ScInAl2O6 (space group P-3m1) was studied in LAK (remark: doubtful: it includes the strain energy of another functional's geometry), where its formation enthalpy equals -3.1 eV per atom. fcc elemental cadmium was studied in GGA-PBE, where its average volume per atom equals 23 Å³/atom. In experiments on Cd (P63/mmc), the volume is 21.59 Å³/atom (diffraction). Within PBE+D3(BJ), Al8Se7S (space group Cm) is found to have a computed bandgap energy of 1.2 eV. Hg4S2SeTe (space group P3m1, trigonal) was studied in GGA-PBE (remark: doubtful), where its average volume per atom equals 30 Å³/atom. Within PET-OMat-S (machine-learned potential), lithium ditungstate (Li2W2O7) (space group P-1, triclinic) ((001) biaxial strain, ε = +2%) is found to have an E_strained − E_unstrained of 3.874 meV/atom and a half-trace of the in-plane stress tensor (compression negative) of 2.318 GPa. Within GGA-PBE, VCrSe2 (space group C2/m) (+2.4% uniaxial strain along [010], other dimensions held) is found to have a magnetic moment of 0.0 Bohr magnetons per atom. CrN4Nb2W (space group Pmm2, orthorhombic) was studied in PET-OMat-S (machine-learned potential), where its average volume per atom equals 10 Å³/atom. AuLiO8Re2 (space group I-4, tetragonal) was studied in PBE+U, where its electron band mass equals 0.77 m_e. Within GGA-PBEsol, Nb3Mo3PtAl (space group Pmm2) (-3% uniaxial strain along [100]) is found to have a unit-cell edge length a of 4.879 angstrom, a lattice constant b of 5.083 angstrom, a c lattice constant of 5.057 angstrom, a density of 10.44 g/cm^3, an avg. NN distance r_NN of 2.553 angstrom and a shortest Mo nearest-neighbour distance of 2.418 angstrom. Within GGA-PBE, WNbO4 (space group P-421m) is found to have a density of 8.038 g/cm^3, an avg. NN distance r_NN of 2.012 angstrom, a unit-cell edge length a of 4.968 angstrom, a c lattice constant of 5.704 angstrom and an avg. NN distance at the Nb site (6 neighbors) of 2.091 angstrom. BaSrTi2O6 (space group Fm-3m) was studied in GGA-PBEsol, where its average volume per atom equals 12 Å³/atom. AsBGaN (space group P-6m2, hexagonal) was studied in PBE+D3(BJ), where its lowest optical phonon frequency at Γ (imaginary shown as negative) equals 23.36 1/cm.